compound; space group; system; theory; remark; volume [A^3/atom]; observed
Fe3Pt2Mn; No. 123; -; PET-OMat-S (machine-learned potential); -; 12.8; -
ordered Si0.5Ge0.5; No. 8; -; PET-OMAD-S (machine-learned potential); -; 21.2; -
monoclinic InSe; -; -; PBE+D3(BJ); -; 25.9; -
LiMgAuSn; F-43m; -; MACE-MPA-0 (machine-learned potential); -; 18.7; volume 16.89 Å³/atom (diffraction)
GeSi5N8; Pm; +1.5% uniaxial strain along [010]; PBE; -; 11.1; -
MgCu2SnTe4; No. 82; [001] axis strained uniaxially by -0.5%; MACE-MPA-0+D3(BJ) (machine-learned potential); -; 29.4; -
Rb4PtPdF12; No. 166; 1.5 GPa; PBE; -; 17.5; -
pyrite-type CdS2; -; [111] axis strained uniaxially by +2%; PBEsol; -; 20.8; -
In2AsSb; P3m1; -; LDA; -; 30.1; -
face-centered cubic Pt; -; 8 GPa; MEAM (force field); -; 14.6; Pt (Fm-3m) at ambient pressure: volume 15.08 Å³/atom (diffraction)
LuVO4; No. 4; -; PBE; -; 11.7; LuVO4 (I41/amd): volume 12.80 Å³/atom (298 K, diffraction)
defect chalcopyrite HgAl2S4; -; 2 GPa; PET-OMAD-S+D3(BJ) (machine-learned potential); -; 20.3; HgAl2S4 (I-4) at ambient pressure: volume 22.07 Å³/atom (diffraction)
Pt2LaZn; No. 123; -; PBEsol; -; 18.6; -
S; No. 154; (0001) plane strained biaxially by -0.75%; r2SCAN+D3(BJ); -; 23.5; unstrained S (Fddd): volume 25.76 Å³/atom (298 K, diffraction)
delafossite PdCoO2; R-3m; -1% biaxial strain in the (0001) plane; PET-OMAD-S (machine-learned potential); -; 9.9; -
Al2NP; No. 156; -; SevenNet-0 (machine-learned potential); -; 14.9; -
BiSbSeTe2; No. 8; (001) plane strained biaxially by +1.5%; PET-OMat-S+D3(BJ) (machine-learned potential); -; 31.8; -
D022-TiGa3; I4/mmm; -; PBE; -; 15.9; volume 15.67 Å³/atom (diffraction)
BaCu2S2; I4/mmm; +1% uniaxial strain along [100]; RPBE; -; 20.5; unstrained BaCu2S2 (Pnma): volume 19.51 Å³/atom (diffraction)
CoNiCu2; P3m1; -1.6% biaxial strain in the (0001) plane; PBEsol; -; 10.7; -
TiPt3SSe7; No. 6; [010] axis strained uniaxially by +0.8%; PBE+D3(BJ); doubtful: it relaxed to a cell whose proportions differ from the given one's by over 8%; 20.1; -
chalcopyrite AgInS2; No. 122; -; LDA; -; 23.3; volume 24.16 Å³/atom (diffraction)
rhombohedral Al4C3; -; [0001] axis strained uniaxially by +2%; MACE-MPA-0 (machine-learned potential); -; 11.8; unstrained Al4C3 (R-3m): volume 11.42 Å³/atom (diffraction)
orthorhombic CaTiO3; -; (001) plane strained biaxially by +2%; r2SCAN; -; 11.5; unstrained CaTiO3 (Pnma): volume 11.18 Å³/atom (diffraction)
YScIn2N4; No. 5; -; PBE; -; 13.1; -
Mo2Ga5; No. 127; -; SevenNet-0 (machine-learned potential); -; 16.6; -
GaP; No. 166; -; PET-OMAD-S (machine-learned potential); -; 20.1; GaP (F-43m): volume 20.24 Å³/atom (diffraction)
ordered ZnS0.8Se0.2; No. 160; [0001] axis strained uniaxially by +2%; PBEsol; -; 20.1; -
L12 Pt3Pb; No. 221; -; r2SCAN; -; 17.2; volume 16.71 Å³/atom (diffraction)
VCd2Ge; No. 123; -; r2SCAN; doubtful; 18.5; -
Co3NiSi8; No. 221; (110) plane strained biaxially by -4.5%; PET-OMAD-S (machine-learned potential); -; 11.8; -
Mg3Hg3Se5S; No. 8; (001) plane strained biaxially by +0.5%; PBE; -; 28.3; -